C4H2Ag2O4 [P21/c] by r2SCAN+rVV10 -> V/N 10.7 Å³/atom; vs lab value: volume 11.26 Å³/atom (293 K, diffraction)
CaAuSb [R3m] by r2SCAN+rVV10 -> imaginary dielectric function ε2 (interband only) at 0.5 eV 12, imaginary dielectric function ε2 (interband only) at 0.75 eV 8.5, imaginary dielectric function ε2 (interband only) at 1 eV 5.2, imaginary dielectric function ε2 (interband only) at 1.25 eV 10, imaginary dielectric function ε2 (interband only) at 1.5 eV 18, imaginary dielectric function ε2 (interband only) at 2 eV 15